DFT results

| crystal | symmetry | system | experimental value | theory | result |
|---|---|---|---|---|---|
| (CNCl)4(CCl4) | #82 | - | - | a learned potential, harmonic, on a structure that the potential relaxed and DFT didn't | MLIP-predicted lowest ω_opt(Γ) (< 0 if imaginary) 30 cm^-1; ω_max(Γ) (MLIP, no LO-TO splitting) 2245 cm^-1; lowest phonon frequency at cell-doubling wavevectors from a machine-learning potential (negative if imaginary) -8 cm^-1; maximum phonon frequency (machine-learning potential) 2248 cm^-1 |
| Li7N2F | #5 | - | - | DFT-HSE06 | formation energy from the elements -0.86 eV per atom |
| Li3VS4 | #121 | - | - | r²SCAN+rVV10 | formation energy from the elements -1.23 eV per atom |
| K2Ag2GeS4 | Fddd | - | - | DFT-HSE06 | calculated band-gap energy 2.80 eV |
| technetium(III) bromide (TcBr3) | #59 | - | - | r²SCAN+rVV10 | largest local moment 1.01 μ_B; μ0M 0.00 T; energy of the lowest non-ferromagnetic order relative to the ferromagnetic state -33 meV per magnetic atom |
| ordered Cs0.2Rb0.8F | #12 | - | - | r²SCAN+rVV10 | formation energy from the elements -2.91 eV per atom |
| Li7Au2As3 | #156 | no spin | - | DFT-r2SCAN | bulk modulus K 56 GPa |
| zircon-type hafnium(IV) silicate | - | - | volume 10.73 Å³/atom (diffraction) | DFT-HSE06 | average volume per atom 10.8 A^3/atom |
| V2B | I4/mcm | - | - | DFT-PBE | mass density 5.92 g/cc; formation energy ΔEcp relative to the most competing phases 52 meV atom⁻¹; cohesive energy (E_coh) 6.23 eV per atom; DOS at EF 0.65 per eV per atom |
| caesium hexafluoroaluminate (Cs3AlF6) | #225 | - | volume 20.26 Å³/atom (diffraction) | DFT-PBE | average volume per atom 20.9 A^3/atom |
| CsNaMgI4 | I222 | - | - | DFT-r2SCAN | formation energy from the elements -1.45 eV per atom |
| CaPb3Se4 | #221 | compare: mixture | - | DFT-PBE | bandgap (GGA-PBE) 0.44 eV |
| RbYbLuF6 | #156 | - | - | DFT-r2SCAN | mass density 6.30 g/cc; formation energy ΔEcp relative to the most competing phases 75 meV atom⁻¹; cohesive energy (E_coh) 5.28 eV per atom |
| Sr7Br12 | #148 | - | - | HSEsol | average volume per atom 41.3 A^3/atom |
| TaTcO4Cl4 | #35 | no spin | - | vdW-DF3-opt2 | formation energy from the elements -1.60 eV per atom |
| LiS4 | C2 | - | - | DFT-r2SCAN | bulk modulus K 12 GPa |
| anhydrous calcium sulfate (CaSO4) | #63 | - | density 2.96 g/cm³ (orthorhombic, 298 K), cohesive energy 2887.8 kJ/mol (298.15 K, enthalpy of atomisation at 298 K) | DFT-PBE | mass density 2.59 g/cc; formation energy ΔEcp relative to the most competing phases 20 meV atom⁻¹; cohesive energy (E_coh) 5.07 eV per atom |
| Hf4Ta5C5N4 | #139 | - | - | DFT-r2SCAN | average volume per atom 11.4 A^3/atom |
| Gd2ReRu3 | #194 | - | - | DFT-r2SCAN | modulus of rigidity 35.9 GPa; Young's modulus (Y) 101 GPa |
| tantalum oxydichloride (TaOCl2) | #12 | - | - | vdW-DF3-opt2 | calculated monolayer Eg,dir − Eg 0.11 eV; IP of the freestanding monolayer 5.86 eV; vacuum level difference across the freestanding monolayer 0.00 eV; calculated band gap increase from bulk to freestanding monolayer 0.07 eV; total magnetic moment per area of an isolated single layer 0 μB per nm² |
| CeMg5As4 | C2/m | - | - | DFT-PBE | average volume per atom 23.1 A^3/atom |
| CN2S2Cl2 | #2 | - | - | r²SCAN+D4 | average volume per atom 20.0 A^3/atom |
| Ag2ZrS3 | #157 | - | - | HSEsol | calculated band-gap energy 1.85 eV |
| Ca3SnS5 | #12 | - | - | DFT-r2SCAN | formation energy from the elements -1.74 eV per atom |
| La2CdO2Se2 | P42/nmc | - | - | DFT-PBE | average volume per atom 22.6 A^3/atom |
| BiGeTe3 | P-31m | - | - | r²SCAN+rVV10 | formation energy from the elements -0.19 eV per atom |
| NbMoO5Cl | #6 | - | - | r²SCAN+rVV10 | calculated band-gap energy 2.13 eV |
| strontium pentafluoroaluminate (SrAlF5) | #15 | - | SrAlF5 (P21/c): volume 12.76 Å³/atom (295 K, diffraction) | DFT-r2SCAN | average volume per atom 14.6 A^3/atom |
| NaCu5S6 | #166 | - | - | DFT-r2SCAN | average volume per atom 16.9 A^3/atom |
| Eu2Ti2O7 | #12 | U: 5, valence: 3 | - | r²SCAN+U, with Eu³⁺ and U = 5 eV | uppermost filled 4f level position calculated with r2SCAN + Hubbard U -3.5 eV; lowest empty 4f level in r2SCAN+U 2.4 eV |
| Mg2RhAg | #225 | - | - | DFT-PBE | net magnetization 0.00 Bohr magnetons per atom |
| strontium metaborate (SrB2O4) | #82 | - | - | DFT-r2SCAN | formation energy from the elements -2.79 eV per atom |